Calculated properties

- Na2CeNpTe4 in P2/m: r²SCAN+rVV10 volume 33.1 Å³/atom
- MoPt<sub>2</sub> in Cmcm: r2SCAN volume 15.1 Å³/atom; vs measured: MoPt2 (Immm): volume 14.77 Å³/atom (diffraction)
- IrPPt in P2<sub>1</sub>/c: r2SCAN volume 15.3 Å³/atom
- Mn<sub>2</sub>RuSi in Pmm2: r2SCAN volume 12.8 Å³/atom
- AuKO<sub>2</sub>Rb<sub>2</sub> in Pnnm: r²SCAN+rVV10 volume 23.2 Å³/atom
- Rb3ThBr7 in Cm: r²SCAN+rVV10 volume 39.0 Å³/atom
- ScSnV in P4/nmm: r2SCAN volume 20.6 Å³/atom
- Cl<sub>6</sub>RbSbSr in P312: r²SCAN+rVV10 volume 34.0 Å³/atom